GaCaLiAs2 (P3m1), -3.6% (0001) biaxial strain by PBEsol -> atomic volume 19.7 Å³/atom
NbMoN2 (Pmm2), -1.2% biaxial strain in the (001) plane by optB88-vdW -> atomic volume 10.5 Å³/atom
ordered GaAs0.625Sb0.375 (Cm) by r2SCAN (remark: doubtful: it includes the strain energy of another functional's geometry) -> ΔE_f -0.34 eV/atom
AlBP2 (P1), ordered, space group Cm by PBEsol -> energy relative to the P3m1 ordering -47.18 meV atom⁻¹
rock-salt GaN (Fm-3m) by vdW-DF2 -> atomic volume 10.8 Å³/atom [expt.: GaN (P63mc): volume = 11.52 Å³/atom (diffraction)]
Pd2AgCo2Si5 (P4mm) by PBEsol -> ΔE_f -0.27 eV/atom
ZrSi2 (Fddd) by PBEsol -> DOS near E_F (about ±0.2 eV) 0.329 states/eV per atom
Ge2PBr, sheet, +1% biaxial strain in its plane by LDA -> electron affinity (EA) 4.69 eV
Hf3ZrCN3 (I4mm) by r2SCAN -> DOS near E_F (about ±0.2 eV) 0.257 states/eV per atom
Ti6ZnSn (P-6m2), -1% biaxial strain in the (11-20) plane by PBE -> strain energy E_s 2.026 meV atom⁻¹, average in-plane stress (tensile positive) -1.880 GPa
AgBiS2 (Amm2) by PBEsol -> calculated VBM–CBM gap 0.00 eV [expt.: AgBiS2 (cubic distorted rocksalt, Fm-3m): optical gap = 0.9 eV (bulk)]
HgMgSeTe (Pmm2) by r2SCAN -> atomic volume 31.2 Å³/atom
AlLaO3 (Imma), uniaxially strained by -1% along [001] by MACE-MPA-0+D3(BJ) (machine-learned potential) -> atomic volume 10.9 Å³/atom [expt.: unstrained AlLaO3 (Pm-3m): volume = 11.08 Å³/atom (diffraction)]
PbS2O5 (P2_1/c) by TPSS -> m_e* 1.63 m₀
Ga4CdMgO8 (F-43m), -1% (001) biaxial strain by PBE -> lowest optical phonon frequency at Γ (imaginary shown as negative) 123.1 1/cm, mean electronic dielectric constant ε_∞ 4.115, n_avg (long-wavelength limit, mean over directions) 2.029, birefringence (n_e − n_o) 0.006
TaGe2Sb (P3m1) by optB88-vdW -> DOS near E_F (about ±0.4 eV) 0.515 states/eV per atom